Compound & Symmetry & Functional & Remark & Result & experiment \\
\hline
RbVTcO5 & C2/c & r2SCAN+U & - & max. atomic moment 1.29 μB; magnetization 0.00 T; E(lowest non-FM order) − E(FM) -266 meV per magnetic atom & - \\
Ba4Cu3CrO8 & P42/mmc & r2SCAN+U & - & max. atomic moment 2.48 μB; magnetization 0.00 T; E(lowest non-FM order) − E(FM) -30 meV per magnetic atom & - \\
MgFeO2 & C2/m & r2SCAN+U & - & max. atomic moment 3.40 μB; magnetization 0.00 T; E(lowest non-FM order) − E(FM) -16.7 meV per magnetic atom & - \\
Y2Fe2Co9Ni6 & R-3m & DFT (r2SCAN) & - & max. atomic moment 2.95 μB; magnetization 1.15 T; absolute DOS spin polarization at E_F 60 %; E(lowest non-FM order) − E(FM) 127.7 meV per magnetic atom & - \\
Li5NiO4 & C2/m & DFT (r2SCAN) & - & max. atomic moment 1.61 μB; magnetization 0.00 T; E(lowest non-FM order) − E(FM) -1 meV per magnetic atom & - \\
Li13Ni2N4 & P3m1 & DFT (r2SCAN) & - & max. atomic moment 0.67 μB; magnetization 0.00 T; absolute DOS spin polarization at E_F 0.0 %; E(lowest non-FM order) − E(FM) -28 meV per magnetic atom & - \\
CoPdZn2 & Fm-3m & DFT-PBEsol & the magnetic order is undecided & max. atomic moment 0.13 μB; magnetization 0.02 T; absolute DOS spin polarization at E_F 27 %; E(lowest non-FM order) − E(FM) 0.0 meV per magnetic atom & - \\
Hf3Co4Cu2Al3 & P3m1 & DFT (r2SCAN) & - & max. atomic moment 1.48 μB; magnetization 0.10 T; absolute DOS spin polarization at E_F 11 %; E(lowest non-FM order) − E(FM) -69 meV per magnetic atom & - \\
manganese mononitride & Cccm & DFT (r2SCAN) & - & max. atomic moment 3.05 μB; magnetization 0.00 T; E(lowest non-FM order) − E(FM) -162 meV per magnetic atom & MnN (θ, tetragonally distorted rocksalt, I4/mmm): ordered moment = 3.3 μB (for Mn, 298 K, neutron powder diffraction) \\
zinc manganite & Imma & DFT-PBE & - & max. atomic moment 3.64 μB; magnetization 0.31 T; absolute DOS spin polarization at E_F 100 %; E(lowest non-FM order) − E(FM) -85 meV per magnetic atom & - \\
Sr2NiIrO6 & P4/m & DFT (r2SCAN) & the magnetic order is undecided & max. atomic moment 1.34 μB; magnetization 0.00 T; absolute DOS spin polarization at E_F 0.0 %; E(lowest non-FM order) − E(FM) -4 meV per magnetic atom & - \\
Fe2CoB & Pna21 & DFT-PBE & - & max. atomic moment 2.30 μB; magnetization 1.65 T; absolute DOS spin polarization at E_F 27 %; E(lowest non-FM order) − E(FM) 116 meV per magnetic atom & - \\
copper(II) metaarsenite & P42/mbc & DFT (r2SCAN) & the magnetic order is undecided & max. atomic moment 0.69 μB; magnetization 0.11 T & net moment = 0.15 μB/atom (at 1.85 K, by SQUID magnetometry, on randomly oriented crystals) \\
Na6AgCl8 & Fm-3m & DFT (r2SCAN) & - & max. atomic moment 0.37 μB; magnetization 0.03 T; absolute DOS spin polarization at E_F 100 %; E(lowest non-FM order) − E(FM) 12.8 meV per magnetic atom & - \\
Cs4Ag2F11 & P4mm & DFT (r2SCAN) & the magnetic order is undecided & max. atomic moment 0.43 μB; magnetization 0.03 T; E(lowest non-FM order) − E(FM) 0.0 meV per magnetic atom & - \\
K3Mn2Sb2As2 & P4mm & DFT-PBE & - & max. atomic moment 3.38 μB; magnetization 0.00 T; absolute DOS spin polarization at E_F 0.0 %; E(lowest non-FM order) − E(FM) -273 meV per magnetic atom & - \\